DFT results

Calculations on CaZn(CO3)2 (R-3) with r2SCAN yield a mass density of 3.50 g/cc, an energy above the convex hull of competing phases of 1 meV per atom and a cohesive energy of 5.59 eV atom⁻¹. Measurements on it find a density of 3.45 g/cm³ (minrecordite). With r2SCAN, we obtain for La3ThON3 (Pm-3m) a ΔE_f of -2.01 eV atom⁻¹. Calculations on YRuGe (P4/nmm) with r2SCAN yield a ΔE_f of -0.76 eV atom⁻¹. Calculations on Na2SnTe2 (Pnma) with r2SCAN+rVV10 yield a magnetization M of 0.00 μ_B/atom. With r2SCAN with independent particles and HSE06's gap, we obtain for NaLuTe2 (R-3m) (gap: HSE06, wavelength: 589, thickness: 500) a polarization-dependent absorption edge shift of 0.11 eV, an α(589 nm) of 0.00 per μm, a maximum theoretical power conversion efficiency (PCE) of a solar absorber layer 500 nm thick of 1.4 % and an electronic contribution to the relative permittivity at the independent-particle level of 6.53. With r2SCAN+rVV10, we obtain for Sr2SnF6 (Cmcm) an atomic volume of 17.0 Å^3/atom. With PBE hop and exchange barriers with kinetic Monte Carlo, we obtain for Cu on the Rh(100) seed (0.05 ML/s deposition at 410 K) a share of atoms swapped into the seed layer of 0.0 %. With r2SCAN+rVV10, we obtain for Rb3Au3Sb2 (R-3m) an atomic volume of 32.2 Å^3/atom. Experimentally, Rb3Au3Sb2 (R-3m) has a volume of 32.49 Å³/atom (diffraction). Calculations on LuY2Pt (Pna21) with r2SCAN yield a ΔE_f of -0.76 eV atom⁻¹. With PBE, we obtain for the NC–Si(NH)–O–Si–NH2 surface dimer at −1% strain a strain and crowding energy E_strain+crowding of 0.99 eV per dimer and an ionization energy of 5.81 eV. Calculations on cesium sodium bismuth chloride (P-3m1) with G₀W₀@r2SCAN (with r2SCAN's spin-orbit coupling added) yield a calculated lowest direct energy gap at the G0W0 level including spin–orbit interaction of 5.37 eV and a calculated energy difference between the lowest direct and fundamental quasiparticle gaps (G₀W₀ including spin–orbit coupling) of 0.37 eV. With r2SCAN, we obtain for Cu5In2Al3O10 (P-1) a mass density of 5.77 g/cc and a cohesive energy of 5.02 eV atom⁻¹. With r2SCAN+rVV10, we obtain for barium metavanadate (P-31m) a mass density of 4.61 g/cc, an energy above the convex hull of competing phases of 75 meV per atom and a cohesive energy of 6.04 eV atom⁻¹. Calculations on Sn in Si(001) in the presence of H (Δμ = −0.2 eV) with VASP (PBE) yield a γ of 0.453 J m⁻², a surface stress (mean) of 0.485 N/m, a distance to the nearest boundary in the phase diagram of 0.076 eV and an E_seg of -0.183 eV. With HSE (33% exact exchange) defect energies in mass action, we obtain for a crystal of InP with zinc doping of 10^17.3 per cm³, thermally annealed at 475 °C following 1000 °C growth at anion share 0.33 under hydrogen at 10^−1 bar a common logarithm of the number of holes per cubic centimeter of 17.27, a log10 of the number of compensating elementary charges per cm³ of 13.49, a log10 of the solubility limit in cm⁻³ of 20.15 and a supersaturation in energy terms of -0.895 eV. Calculations on Ba3CaPo2S3 (P63/mcm) with r2SCAN yield an atomic volume of 33.3 Å^3/atom. Calculations on 20-nm-thick silicon with 5×10²⁰ P atoms/cm³ on a wafer with 1×10¹⁸ B atoms/cm³ following heat treatment at 1250 °C for 0.002 s with VASP (LDA) yield a dopant drive-in of 7.54 nm, an electrical sheet resistance of 219 Ω/sq, a junction steepness of 0.981 nm/decade and an activated dopant concentration at the surface of 39.6 10¹⁹ cm⁻³. With r2SCAN, we obtain for the (001) face of Ir5InGa4 (P4/mmm) an electron work function of 3.73 eV. With r2SCAN, we obtain for RuSi51 (R3) a magnetization M of 0.00 μ_B/atom. Calculations on GaRhCl6 (P4332) with r2SCAN yield a mass density of 2.66 g/cc, an energy above the convex hull of competing phases of 12 meV per atom and a cohesive energy of 3.08 eV atom⁻¹. Calculations on Ba5Al4HfO13 (P63/mmc) with r2SCAN yield an atomic volume of 14.2 Å^3/atom. Calculations on Fe2AsS3 (Pm) with r2SCAN yield a magnetization M of 0.00 μ_B/atom. Calculations on Ba2(O2)Cl2 (C2/m) with TASK yield a calculated direct–fundamental bandgap difference (TASK) of 0.00 eV. With r2SCAN, we obtain for the (0001) face of Er4Pt3 (R-3m) an electron work function of 2.51 eV.